HISS+SOC gives yttrium platinum borocarbide (space group I4/mmm) a density of states within about 0.4 eV of the Fermi energy of 0.239 states/eV per atom.

DFT-HSE06 gives RuTa5 (space group Cmmm) a density of states within about 0.4 eV of the Fermi energy of 0.635 states/eV per atom.

DFT (LDA) predicts that CuRu4 (space group C2/m) has a density of states within about 0.4 eV of the Fermi energy of 1.034 states/eV per atom.

DFT-PBEsol predicts that CoInSn (space group P4/nbm) (2 + 2 superlattice) has a density of states within about 0.4 eV of the Fermi energy of 0.678 states/eV per atom, a VRH shear modulus G of 52.45 GPa, an E_Hill of 131.6 GPa, a Poisson's ratio (Hill) of 0.254, a polycrystalline longitudinal elastic wave velocity v_l of 4.200 km/s and an isotropic aggregate V_S of 2.411 km/s.

TM gives CrTi5 (space group P-62m) a density of states within about 0.4 eV of the Fermi energy of 1.419 states/eV per atom, a spin polarization near the Fermi level of 18.88 % and a maximum atom-resolved spin moment of 2.595 μ_B.

BEEF-vdW predicts that LaMnRh2Y (space group Pmmm) (1 + 1 superlattice) has a density of states within about 0.4 eV of the Fermi energy of 0.821 states/eV per atom, a spin polarization near the Fermi level of -26.87 % and a maximum atom-resolved spin moment of 3.693 μ_B.

DFT (LDA) gives ordered Sc3Hf0.5Zr0.5 (space group Pm) (1 + 1 superlattice) (remark: doubtful: the average over energy may be far from the value at the Fermi level itself, and can even change the other way) a density of states within about 0.4 eV of the Fermi energy of 1.554 states/eV per atom.

DFT-r2SCAN gives Cu2HgS4Sb (space group I-42m) (remark: doubtful: the average over energy may be far from the value at the Fermi level itself, and can even change the other way) a density of states within about 0.4 eV of the Fermi energy of 0.308 states/eV per atom.

BEEF-vdW gives BrClCrFIn (space group Pmmm) (1 + 1 superlattice) a density of states within about 0.4 eV of the Fermi energy of 0.175 states/eV per atom, a spin polarization near the Fermi level of 99.85 % and a maximum atom-resolved spin moment of 3.700 μ_B.

DFT-r2SCAN gives ordered NbSe0.5S0.5 (space group Pmm2) (1 + 1 superlattice) a density of states within about 0.4 eV of the Fermi energy of 0.574 states/eV per atom.

DFT-r2SCAN predicts that Co2MoNbRu2 (space group P-3m1) (2 + 2 superlattice) (remark: doubtful: the average over energy may be far from the value at the Fermi level itself, and can even change the other way) has a density of states within about 0.4 eV of the Fermi energy of 0.655 states/eV per atom.

DFT-PBEsol predicts that BCCo2La (space group I4mm) has a density of states within about 0.4 eV of the Fermi energy of 0.429 states/eV per atom.

DFT-r2SCAN gives IrPbSn (space group P4/mmm) (2 + 2 superlattice) a density of states within about 0.4 eV of the Fermi energy of 0.428 states/eV per atom.

DFT-r2SCAN predicts that cubic Laves phase Al2Gd has a density of states within about 0.4 eV of the Fermi energy of 0.419 states/eV per atom, a spin polarization near the Fermi level of -10.04 % and a maximum atom-resolved spin moment of 6.992 μ_B.

DFT-HSE06 gives AlB2-type zirconium diboride a density of states within about 0.4 eV of the Fermi energy of 0.093 states/eV per atom, a VRH shear modulus G of 252.0 GPa, an E_Hill of 567.2 GPa, an elastic tensor component C11 of 604.4 GPa, an elastic tensor component C12 of 57.81 GPa and an elastic tensor component C13 of 120.9 GPa. As measured, it has a shear modulus of 221.2 GPa, a Young's modulus of 500 GPa (ceramic, 298 K, hot-pressed, transverse direction, some anisotropy, pulse-echo), a C11 of 567.8 GPa (single crystal, 300 K), a C12 of 57 GPa (hexagonal) and a C13 of 120.5 GPa (single crystal, 300 K).

vdW-DF-cx predicts that AgAuCo2Cu2Sn2 (space group Pmmm) (2 + 2 superlattice) has a density of states within about 0.4 eV of the Fermi energy of 0.771 states/eV per atom, a spin polarization near the Fermi level of -18.27 % and a maximum atom-resolved spin moment of 0.599 μ_B.

GFN1-xTB (tight binding) predicts that ordered TiSe0.5S0.5 (space group P-6m2) (3 + 3 superlattice) has a density of states within about 0.4 eV of the Fermi energy of 3.146 states/eV per atom.

DFT (LDA) gives Hf2InSc4Tl (space group P4/mmm) (1 + 1 superlattice) a density of states within about 0.4 eV of the Fermi energy of 1.039 states/eV per atom.

SCAN+rVV10 predicts that ε-tantalum nitride (space group P-62m) has a density of states within about 0.4 eV of the Fermi energy of 0.106 states/eV per atom.

DFT-HSE06 gives B3C2ErGd (space group Amm2) (1 + 1 superlattice) a density of states within about 0.4 eV of the Fermi energy of 0.219 states/eV per atom, a spin polarization near the Fermi level of 5.07 % and a maximum atom-resolved spin moment of 6.976 μ_B.

DFT-r2SCAN predicts that PtGe2 (space group Fm-3m) has a density of states within about 0.4 eV of the Fermi energy of 0.390 states/eV per atom.

MS1 predicts that AlCo4Nb (space group F-43m) (1 + 1 superlattice) has a density of states within about 0.4 eV of the Fermi energy of 1.116 states/eV per atom.

DFT (LDA) predicts that Sc2Ag2Cu2InGa (space group P-4m2) (1 + 1 superlattice) has a density of states within about 0.4 eV of the Fermi energy of 0.365 states/eV per atom.

HSE03 gives TaTiSi (space group P4/mbm) (1 + 1 superlattice) a density of states within about 0.4 eV of the Fermi energy of 0.497 states/eV per atom.

rSCAN gives CoNiSi2V2 (space group P-3m1) (2 + 2 superlattice) a density of states within about 0.4 eV of the Fermi energy of 0.896 states/eV per atom.

DFT-PBEsol predicts that BCNi2 (space group Amm2) (1 + 1 superlattice) has a density of states within about 0.4 eV of the Fermi energy of 0.495 states/eV per atom, a VRH shear modulus G of 49.02 GPa, an E_Hill of 138.7 GPa, a highest Γ-point phonon frequency of the simulation cell of 992.9 cm^-1, a Poisson's ratio (Hill) of 0.414 and a polycrystalline longitudinal elastic wave velocity v_l of 6.729 km/s.

DFT-r2SCAN predicts that AgAuBa2In (space group Pmmn) (2 + 2 superlattice) has a density of states within about 0.4 eV of the Fermi energy of 0.581 states/eV per atom.

DFT (LDA) predicts that Ir5W (space group Cmmm) has a density of states within about 0.4 eV of the Fermi energy of 0.665 states/eV per atom.

vdW-DF gives CMoNNb (space group P-6m2) (4 + 4 superlattice) a density of states within about 0.4 eV of the Fermi energy of 0.547 states/eV per atom.

OFR2 predicts that CMgNb2 (space group R-3m) has a density of states within about 0.4 eV of the Fermi energy of 0.576 states/eV per atom.

DFT-r2SCAN predicts that FMoSeTe (space group P2/m) (1 + 1 superlattice) (remark: doubtful: the cells may differ in a second way, such as a distortion that only some of them made, so their differences needn't come from the stated change) has a density of states within about 0.4 eV of the Fermi energy of 0.406 states/eV per atom.

DFT-PBEsol predicts that Ag2BaPd (space group Cmcm) has a density of states within about 0.4 eV of the Fermi energy of 0.396 states/eV per atom.